MnCo2Pt8 [C2/m]
functional: DFT-PBEsol
volume per atom: 14.1 Å3/atom

CoNiRuSi<sub>6</sub> [P3m1, no. 156]
functional: DFT (r2SCAN)
volume per atom: 13.4 Å3/atom

HfIrMnSn [F-43m, no. 216]
functional: BLYP
volume per atom: 17.2 Å3/atom

Ag<sub>2</sub>BaSiZn [Imm2, no. 44]
functional: DFT-PBEsol
volume per atom: 21.8 Å3/atom

Rb₂LiAsF₆ [Fm-3m], -2.4% uniaxial strain along [001]
functional: r2SCAN+D3(BJ)
volume per atom: 14.3 Å3/atom

PdZn [Pmmn, no. 59]
functional: SevenNet-l3i5 (machine-learned potential)
volume per atom: 15.0 Å3/atom
expt.: PdZn (P4/mmm): volume = 14.06 Å³/atom (diffraction)

Ru3Ni7 [C2/m]
functional: DFT (r2SCAN)
volume per atom: 11.7 Å3/atom

C<sub>4</sub>H<sub>12</sub>I<sub>4</sub>N<sub>2</sub> [P-1, no. 2], at 3 GPa
functional: PBEsol+D3(BJ)
volume per atom: 11.7 Å3/atom
expt.: C4H12I4N2 (P-1) at ambient pressure: volume = 14.31 Å³/atom (85 K, diffraction)

Ag<sub>2</sub>CuSn [Fm-3m, no. 225], at 4 GPa
functional: PET-OMat-S (machine-learned potential)
volume per atom: 17.3 Å3/atom

MnPt4CoNi3 [Imm2], +2% biaxial strain in the (001) plane
functional: DFT (r2SCAN)
volume per atom: 13.6 Å3/atom

Ba<sub>3</sub>CrO<sub>9</sub>Ta<sub>2</sub> [P-3m1, no. 164]
functional: r2SCAN+rVV10
volume per atom: 13.2 Å3/atom

AgAu<sub>5</sub>Sb<sub>4</sub>Sn<sub>4</sub> [P-1, no. 2]
functional: SOGGA
volume per atom: 23.4 Å3/atom

NiSi<sub>4</sub>TiW<sub>2</sub> [Pm, no. 6]
functional: DFT-PBEsol
volume per atom: 13.5 Å3/atom

CuRu<sub>2</sub>Ti<sub>3</sub> [P4/mmm, no. 123], +2.4% [001] uniaxial strain
functional: DFT-PBEsol
volume per atom: 14.2 Å3/atom

Ca3WO6 [P21/c], at 1.5 GPa
functional: PET-MAD-S 1.6 (machine-learned potential)
volume per atom: 12.7 Å3/atom
expt.: Ca3WO6 (P21/c) at ambient pressure: volume = 12.91 Å³/atom (diffraction)

Au<sub>3</sub>Zr [Pmmn, no. 59], (010)-plane biaxial strain: +3%
functional: DFT-PBEsol
volume per atom: 18.2 Å3/atom

TaIrCo4 [F-43m], -1.5% biaxial strain in the (001) plane
functional: MACE-MPA-0 (machine-learned potential)
volume per atom: 12.3 Å3/atom

D019 WCo3 [P63/mmc], +1.6% biaxial strain in the (10-10) plane
functional: DFT-PBEsol
volume per atom: 11.4 Å3/atom
expt.: unstrained WCo3 (P63/mmc): volume = 11.69 Å³/atom (diffraction)

GeO<sub>4</sub>Ti [I-4, no. 82], (001)-plane biaxial strain: +1.5%
functional: rigid-ion Morse (force field)
remark: doubtful
volume per atom: 22.2 Å3/atom

Mg<sub>2</sub>Pb<sub>3</sub>S<sub>2</sub>Se<sub>3</sub> [Imm2, no. 44], -1.5% [100] uniaxial strain
functional: hybrid DFT (HSE06)
volume per atom: 24.8 Å3/atom

CdNiPdSc [P-43m, no. 215]
functional: DFT (r2SCAN)
volume per atom: 16.4 Å3/atom

Ir<sub>3</sub>Nb<sub>4</sub>Pt [P2/m, no. 10]
functional: DFT-PBEsol
volume per atom: 15.6 Å3/atom

AlSCl [R3m]
functional: HSE06+D3
volume per atom: 23.8 Å3/atom

rock salt strontium sulphide
functional: MACE-MPA-0 (machine-learned potential)
volume per atom: 27.8 Å3/atom
expt.: volume = 27.14 Å³/atom (diffraction)